DFT results

Task: estimate the MACE-MPA-0+D3(BJ) (machine-learned potential) result for tetragonal ordered Sn0.2Si0.8C (I-4m2).
Answer: volume per atom 11.3 Å^3/atom

Q: What does r2SCAN give for wurtzite-derived orthorhombic SnZnN2 (Pna2_1)?
A: The volume per atom is 13.5 Å^3/atom.

Task: estimate the PBEsol result for Hg7ZnSe3Te5 (R3m) (+0.75% biaxial strain in the (0001) plane).
Answer: volume per atom 31.9 Å^3/atom

Q: What does PBEsol give for orthorhombic MnSe (Cmc2_1)?
A: The volume per atom is 23.1 Å^3/atom.
In experiments on MnSe (P63mc), the volume is 24.70 Å³/atom (diffraction).

Q: What does PBE give for monoclinic Si (C2/m) (uniaxially strained by +1.2% along [100])?
A: The volume per atom is 21.5 Å^3/atom.
Experimentally, unstrained Si (Fd-3m) has a volume of 20.02 Å³/atom (298 K, diffraction).

Task: estimate the WC result for tetragonal CaSrPCl (P4/mmm).
Answer: volume per atom 26.4 Å^3/atom

Task: estimate the LDA result for trigonal ordered Hf0.5Zr0.5Cl3 (P312) (at 6 GPa).
Answer: volume per atom 19.3 Å^3/atom

Task: estimate the r2SCAN result for monoclinic NiNbGe2Si2 (C2).
Answer: volume per atom 14.8 Å^3/atom

Task: estimate the LDA result for orthorhombic Zn6CaO7 (Imm2).
Answer: volume per atom 11.9 Å^3/atom

Q: What does r2SCAN give for tetragonal NbAs (I4_1md)?
A: The volume per atom is 17.6 Å^3/atom.
Experimentally, it has a volume of 17.39 Å³/atom (diffraction).

Q: What does PBEsol give for monoclinic Ni3Fe2Mn (C2/m) (ε_biax = -1% in the (100) plane)?
A: The volume per atom is 10.7 Å^3/atom.

Q: What does PBEsol give for GeWO5 (I4mm) (at 4.5 GPa)?
A: The volume per atom is 15.6 Å^3/atom.